orthorhombic LiInS2
functional: AMSET without the carriers' screening of phonons (r2SCAN's bands fitted to HSE06's, with spin-orbit coupling)
POP share of the total hole scattering rate at 600 K (pure crystal): 93 %
ratio of the maximum p-type power factor along the best axis to the worst-axis power factor at the same carrier concentration (AMSET, 600 K): 1.7
maximum p-type power factor along the best axis at 600 K from AMSET: 7.3 μW/(cm K²)
electrical conductivity σ computed with AMSET for 10¹⁹ cm⁻³ hole doping at 600 K: 4 S/cm
μ_h (p = 10¹⁹ cm⁻³, 600 K, AMSET): 3 cm² V⁻¹ s⁻¹

Ca4Nb2O9 in P21/c
functional: G0W0 with spin-orbit coupling
calculated band gap E_g: 5.56 eV

Rh3HgPbS2 in R-3m
functional: r2SCAN, with independent particles
imaginary part of the film's refractive index at 365 nm: 2.02
real part of the film's complex refractive index at 365 nm: 2.58

H1 Mn1 Ni1 O3 in Cmc2_1
functional: derived from displacements and Berry phases for the dielectric response (r2SCAN)
mean wavenumber of the polar vibrational modes: 312 cm⁻¹

GdFeO3 perovskite
functional: r2SCAN+U
shear modulus of elasticity: 88 GPa
Young's modulus: 228 GPa

Mo1 Ta1 Ti1 in C2/m
functional: r2SCAN+rVV10
intermediate-to-maximum principal plasma frequency ratio: 0.86
solar-weighted absorptance of a planar surface: 37 %
luminous transmittance in daylight (10 nm film): 20 %
localised surface plasmon Q factor (−ε_1/ε_2) for 633 nm light: 0.04
633 nm reflectivity: 57 %
reflectance difference between polarizations at 633 nm: 3 points

Cu1 S3 Sb1 in P2_1/c
functional: HSE06+D3
net spin moment: 0.00 μB per atom

O20 Sn1 Ti9 in C2/m
functional: DFT-r2SCAN
net spin moment: 0.00 μB per atom

Lu2 Mo1 O6 in C2/c
functional: r2SCANh
calculated band gap E_g: 2.99 eV

Al1 Cu2 in Cmcm, (310) facet
functional: DFT-r2SCAN
work function Φ: 4.47 eV

Sc2 Te3 in R-3m
functional: DFT-HSE06
E_form: -1.39 eV/atom

half-Heusler LiZnAs in F-43m
functional: a learned potential, at 300 K with vibrations, on a structure that the potential relaxed and DFT didn't
vibrationally corrected equilibrium volume at room temperature (machine learning interatomic potential): 17.40 Å^3/atom

scheelite CaWO4
functional: r2SCAN+U
remark: without LO-TO splitting
highest-frequency Γ mode without LO–TO splitting: 924 cm⁻¹
experimental value: highest zone-centre phonon = 911 cm⁻¹ (room-temperature Raman scattering)

Ag1 In1 Mg2 S4 in Pmn2_1, temperature: 300, mass of: Ag, mass: 300.0
functional: Boltzmann equation in r2SCAN, with Ag's mass set to 300
r2SCAN Boltzmann-transport lattice thermal conductivity κ_lat at room temperature, averaged over x, y and z, with the mass of one element artificially changed: 2.16 W m-1 K-1
lattice thermal conductivity along the most conductive direction at room temperature (BTE, r2SCAN, atomic mass of one element changed): 2.78 W m-1 K-1
lattice thermal conductivity along the least conductive direction at room temperature (BTE, r2SCAN, one element's atomic mass modified): 1.68 W m-1 K-1
ratio of maximum to minimum directional lattice thermal conductivity at room temperature from the Boltzmann transport equation with r2SCAN and an altered atomic mass for one element: 1.65
mean phonon thermal conductivity of the isotopically pure crystal at room temperature from the Boltzmann transport equation in r2SCAN, with the mass of one element altered: 2.19 W m-1 K-1
average frequency-normalised phonon broadening at room temperature from Boltzmann transport in r2SCAN with a modified mass for one element: 2.26 %

Cu2 O2 Sr1 in I4_1/amd
functional: HSE06, of the electrons alone, at long wavelengths
optical anisotropy Δn: 0.042
n: 2.178

Be1 Mg1 O4 Zn2 in Pmn2_1
functional: DFT-r2SCAN
net spin moment: 0.00 μB per atom